DFT results

formula  symmetry  theory  volume [Å³/atom]  lab value
PbMgCSe  R3m, #160  DFT (PBEsol)  22.6  -
NiCoFe  I4mm, #107  EAM (force field)  11.2  -
NbTaLiKO6  F-43m, #216  DFT (PBEsol)  12.4  -
monoclinic hafnium oxide  -  DFT (PBE)  11.5  volume = 11.53 Å³/atom (diffraction)
Cd3F2Cl4  I4/mmm, #139  PBE+D3  27.9  -
Ga2InScO6  R3, #146  SevenNet-0 (machine-learned potential)  11.3  -
indium sulfide (In2S3)  R-3c, #167  DFT (PBEsol)  21.9  volume = 21.83 Å³/atom (diffraction)
Pd2NiTaTi2Ge3  Amm2, #38  PET-OMat-S (machine-learned potential)  15.3  -
NiFe2Mn  P4/mmm, #123  MEAM (force field)  11.8  -
GaInCu2O4  P-3m1, #164  DFT (PBE)  12.8  -
PtIr  P4/mmm, #123  DFT (PBEsol)  14.5  -
Zn8S4Se3Te  Pm, #6  PET-OMAD-S (machine-learned potential)  21.4  -
TaK3Sb2O9  Cmmm, #65  MACE-MPA-0 (machine-learned potential)  13.1  -
NiCuSrAs2  F222, #22  DFT (PBE)  18.7  -
Hf4Ti4C5  C2/m  r2SCAN meta-GGA  13.7  -
Zn3Hg3TeS2Se3  P31m, #157  r²SCAN+rVV10  25.3  -
ZnSr2TeO6  Fm-3m, #225  DFT (PBE)  13.5  -
Bi2Li9Sb  Immm, #71  BLYP  19.1  -
GaCo3Ti2  P6_3/mmc, #194  DFT (PBE)  12.8  -
In4Te2SeS  Cm, #8  rev-vdW-DF2  32.2  -
MgO  Fm-3m  r²SCAN+rVV10  9.2  volume = 9.34 Å³/atom (diffraction)
ordered Ga0.6Al0.4As  Imm2, #44  PET-MAD-S 1.6 (machine-learned potential)  22.9  -
rock-salt calcium selenide  -  r2SCAN meta-GGA  26.2  -
Y3LaGe2I4  Pm, #6  PET-OMAD-S+D3(BJ) (machine-learned potential)  30.4  -
AlGa2ScN4  P2/m, #10  MACE-MPA-0 (machine-learned potential)  9.9  -
SnCu2Ag  Pmn2_1, #31  PET-OMAD-S (machine-learned potential)  15.3  -
ordered Cd0.5Hg0.5Se  P-4m2, #115  WC  28.9  -
Sb3In2  P-3m1, #164  DFT (PBE)  30.8  -
tetragonal zircon BiVO4  I41/amd  DFT (PBEsol)  14.3  volume = 14.63 Å³/atom (diffraction)
Co3TiN  Pm-3m, #221  DFT (PBEsol)  10.3  -
WHf4C5  Immm, #71  PET-MAD-S 1.6 (machine-learned potential)  11.9  -
ordered WS0.5Se1.5  C2/m, #12  r²SCAN+D3(BJ)  19.9  -